Calculated properties

HSE06 gives In3PAs2 in P3m1 a computed widest gap in the density of states around EF of 0.723 eV and a computed gap between the highest occupied and lowest unoccupied levels of 0.723 eV. When In3PAs2 (alloy, F-43m) is measured, the band gap is 0.7 eV (0 K, transmission edge and photoluminescence).
PBE predicts that a (11-20)-oriented surface of ordered Mg0.5Zn0.5Te in No. 156 (6.7 Å thin film) has a CBM depth below vacuum of 3.30 eV.
PBEsol predicts that a (100)-oriented surface of TiVO4 in No. 65 (9.7 Å thin film) has a net magnetic moment μ of 0.17 Bohr magnetons per atom.
LAK predicts that a (11-20)-oriented surface of NaNCO in No. 160 (5.2 Å thin film) has a CBM depth below vacuum of 1.33 eV.
PET-MAD-S 1.6 (machine-learned potential) predicts that germanium at the arsenic position (Ge_As) (site 2 of 4) in ordered GaAs0.8Sb0.2 in No. 8 (1-in-12 replacement) has a substitutional energy of 1.00 eV.
SevenNet-l3i5 (machine-learned potential) gives IrCo2Ag in Pmmm a compression modulus of 164 GPa.
PBE gives LiNiO6I in No. 149 (remark: doubtful) an ε(0) of 15.7.
LDA gives ordered Zr0.5Ti0.5Si2 in No. 59 a DOS within ~0.4 eV of EF of 0.261 states/eV per atom.
PBEsol predicts that a (100)-oriented surface of tetrapalladium sulfide in No. 114 (10.2 Å thin film) has a workfunction of 4.88 eV.
r2SCAN predicts that lead at the molybdenum position (Pb_Mo) (site 1 of 2) in ordered Ta0.5Nb0.5MoP2 in No. 38 (1-in-6 replacement) has a substitutional energy of 5.11 eV.
r2SCAN gives Al6As5P in No. 157 a me* of 0.31 m_0.
PBE gives copper at the zinc position (Cu_Zn) in ordered Mg0.75Zn0.25O in No. 123 (1-in-4 replacement) a net μ_spin per cell of 1 μ_B and a maximum site-projected spin moment of 0.575 μ_B.